Simulation summary

Task: estimate the r2SCAN+rVV10 result for CaAgScTe3 [C2/m].
Answer: volume 28 Å³/atom

Task: estimate the r2SCAN result for MgTi2FeIr2Ga2 [P-4m2].
Answer: volume 14 Å³/atom

Q: What does r2SCAN give for VCr₂K₂S₆ [C2/m, monoclinic]?
A: The volume is 22 Å³/atom.

Task: estimate the r2SCAN+rVV10 result for InCdNaCl₄ [P2₁/m, monoclinic].
Answer: volume 28 Å³/atom

Task: estimate the r2SCAN result for MgSrF₄ [P2₁/c, monoclinic].
Answer: volume 13 Å³/atom
In experiments on MgSrF4 (P21), the volume is 13.20 Å³/atom (150 K, diffraction).

Q: What does r2SCAN+rVV10 give for La₄CBiTe [Cmcm, orthorhombic]?
A: The volume is 30 Å³/atom.

Q: What does r2SCAN give for Fe₄Sc₃Ge₂Si₂ [Immm, orthorhombic]?
A: The volume is 15 Å³/atom.

Task: estimate the r2SCAN result for In₃NiBa [I4mm, tetragonal].
Answer: volume 26 Å³/atom

Task: estimate the r2SCAN result for BaAgF5 [P-1].
Answer: volume 15 Å³/atom

Task: estimate the r2SCAN result for BiLuO₃ [R3̄, rhombohedral].
Answer: volume 15 Å³/atom

Q: What does r2SCAN+rVV10 give for IrTlNa₂Cl₈ [P2/m, monoclinic]?
A: The volume is 24 Å³/atom.

Q: What does r2SCAN give for Zr5Ga2Sb2 [Cmce]?
A: The volume is 22 Å³/atom.

Q: What does r2SCAN give for WPaRb₂O₆ [Fm3̄m, cubic]?
A: The volume is 15 Å³/atom.

Q: What does r2SCAN give for Ta6MnIn [Pm-3]?
A: The volume is 18 Å³/atom.

Q: What does r2SCAN give for Mg₆CaSr₅ [Immm, orthorhombic]?
A: The volume is 36 Å³/atom.

Task: estimate the r2SCAN result for W₂Ti [I4/mmm, tetragonal].
Answer: volume 16 Å³/atom